Computed values

MgLaNi2P2 (P-3m1)
functional: HSEsol
calculated band gap: 0.00 eV

moganite (silicon dioxide), +3% isotropic strain within the (100) plane
functional: BKS (force field)
remark: doubtful
volume: 12.6 Å³/atom
experiment: unstrained SiO2 (C2/c): volume = 12.67 Å³/atom (298 K, diffraction)